First-principles data

## HfTi3O8 in P-1
r²SCAN+rVV10 results
bulk modulus: 182 GPa

## tetragonal Cs₂NaTaTe₄ in #134
r²SCAN+rVV10 results
bulk modulus: 16 GPa

## rhombohedral KAgF₂ in #166
r2SCAN meta-GGA results
bulk modulus: 52 GPa

## rhombohedral Na₂Sr₄Zn₅Si₅ in #160
r²SCAN+rVV10 results
bulk modulus: 44 GPa

## rhombohedral Th₃PaC₄ in #166
r²SCAN+rVV10 results
bulk modulus: 148 GPa

## monoclinic Ac₂AsN in #11
r2SCAN meta-GGA results
bulk modulus: 62 GPa

## hexagonal GaAsO₃ in #182
r2SCAN meta-GGA results
bulk modulus: 39 GPa

## hexagonal VMoC₂ in #194
r2SCAN meta-GGA results
bulk modulus: 330 GPa

## orthorhombic SrY₈Si₉ in #63
DFT-LDA results
bulk modulus: 87 GPa

## monoclinic Sc₆SiSe₅ in #12
r2SCAN meta-GGA results
bulk modulus: 83 GPa

## triclinic WO3 in P-1
r2SCAN meta-GGA results
bulk modulus: 42 GPa
experiment: WO3 (P21/c): bulk modulus = 27 GPa

## triclinic Mg₃HfBe₂B₂₆ in #1
r²SCAN+rVV10 results
bulk modulus: 178 GPa

## tetragonal tin diselenide in #142
r²SCAN+rVV10 results
bulk modulus: 18 GPa

## triclinic RbTeOF₅ in #1
r2SCAN meta-GGA results
bulk modulus: 16 GPa

## monoclinic Cu₂HgSiSe₃S in #8
r²SCAN+rVV10 results
bulk modulus: 73 GPa

## tetragonal thorium monoselenide in #109
r²SCAN+rVV10 results
bulk modulus: 96 GPa
experiment: ThSe (Fm-3m): bulk modulus = 125 GPa

## orthorhombic KSiAsTe in #29
r2SCAN meta-GGA results
bulk modulus: 25 GPa

## orthorhombic CaTe₂O₅ in #60
r2SCAN meta-GGA results
bulk modulus: 45 GPa

## hexagonal Fe₄SnSb in #189
r2SCAN meta-GGA results
bulk modulus: 51 GPa

## Sn(OH)F3 in P21/m
r²SCAN+rVV10 results
bulk modulus: 44 GPa

## monoclinic Pd₄B in #15
r2SCAN meta-GGA results
bulk modulus: 170 GPa

## tetragonal CsRbAuTl₂In₄ in #107
r²SCAN+rVV10 results
bulk modulus: 22 GPa

## NaSb2Te2 in R-3m
r²SCAN+rVV10 results
bulk modulus: 37 GPa

## SnS in P2/c
r²SCAN+rVV10 results
bulk modulus: 27 GPa
experiment: SnS (Pnma): bulk modulus = 38.68 GPa (polycrystal, 97% dense, ultrasonic speeds)

## hexagonal TaGa₃ in #191
r2SCAN meta-GGA results
bulk modulus: 140 GPa

## Tl3BiSe3 in R3m
r2SCAN meta-GGA results
bulk modulus: 17 GPa

## Ni7RhAs7Se8S in P1
r2SCAN meta-GGA results
bulk modulus: 101 GPa

## rhombohedral RbBa₃Ir₆O₁₉ in #146
r2SCAN meta-GGA results
bulk modulus: 118 GPa

## tetragonal NiZnSb in #129
r2SCAN meta-GGA results
bulk modulus: 103 GPa

## rhombohedral RbInO₂ in #166
r2SCAN meta-GGA results
bulk modulus: 99 GPa

## hexagonal Ta₃SbSe₆ in #182
r²SCAN+rVV10 results
bulk modulus: 70 GPa

## tetragonal Na₂CuAl₄Si₂ in #139
r2SCAN meta-GGA results
bulk modulus: 54 GPa